Calculated properties

MnSb, (11-20) film, about 8 Å thick, with Ni for the outermost Mn by DFT-PBEsol → vacuum work function 4.81 eV
trigonal CuAuSb$_{2}$ (10$\bar{1}$0) surface (P$\bar{3}$m1), 3.7 Å thin film by DFT-PBEsol → vacuum work function 4.11 eV
cubic Ti (110) surface (Fm$\bar{3}$m), 14.3 Å thin film by WC → vacuum work function 2.67 eV [experiment: Ti (P63/mmc): work function 4.33 eV]
CuAu-type PtNi (110) surface, 11.5 Å thin film by DFT (LDA) → vacuum work function 5.35 eV
hexagonal TaP (11$\bar{2}$0) surface (P$\bar{6}$m2), 10.0 Å thin film by DFT-PBE → vacuum work function 4.12 eV
Nb (Im-3m), (110) surface, 9.2 Å film by DFT-PBE → vacuum work function 4.12 eV [experiment: work function 4.63 eV ((110) face)]
RuNiSi2 (P21), (001) surface, 13.7 Å film by DFT-PBEsol → vacuum work function 4.43 eV
orthorhombic ordered NiGe$_{0.5}$Si$_{0.5}$ (010) surface (Pmc2$_{1}$), 11.3 Å thin film by DFT-PBEsol → vacuum work function 4.44 eV